DFT results

PuNiSi3 [I4mm]
functional: r²SCAN
magnetization M: 1.04 Bohr magnetons per atom

U3Cu4Ge4 [Immm]
functional: r²SCAN
magnetization M: 0.00 Bohr magnetons per atom
experiment: net moment 0.464 μB/atom (along a, on a single crystal)